r2SCAN run on CsCuZrSe3 (space group Cmcm) finished: volume = 27 Å³/atom; vs experimental value: volume = 26.32 Å³/atom (153 K, diffraction)
r2SCAN+rVV10 run on ZrCu2Zn3 (space group #191) finished: volume = 14 Å³/atom
r2SCAN run on Rh2Zn3 (space group #83) finished: volume = 13 Å³/atom
r2SCAN+U run on BaMnGaF7 (space group #15) finished: volume = 13 Å³/atom; vs experimental value: volume = 13.45 Å³/atom (293 K, diffraction)
r2SCAN run on MgGa2SnN4 (space group #31) finished: volume = 13 Å³/atom
r2SCAN+rVV10 run on Be2Ge2As3P (space group C2) finished: volume = 19 Å³/atom
r2SCAN run on SrCa4O5 (space group #12) finished: volume = 14 Å³/atom
B3LYP run on CuMg2GaS4 (space group Pmn21) finished: volume = 22 Å³/atom